First-principles data

ZnSe (zinc(II) selenide) by PBEsol -> lattice parameter along the a axis 5.634 Å [lab value: a = 5.667 Å (zinc blende, 300 K)]
cubic DyAs (dysprosium monoarsenide) (space group Fm-3m, #225) by optB88-vdW -> cell volume per atom 24 Å³/atom [lab value: volume 24.14 Å³/atom (diffraction)]
cubic silicon diphosphide by r2SCAN -> formation energy per atom -0.1 eV per atom
monoclinic CeNaP2Se6 (space group P21/c, #14) by revTPSS -> lattice parameter along the a axis 12.242 Å, b-axis length 7.750 Å, c-axis lattice parameter 11.701 Å, lattice angle β 112.25 deg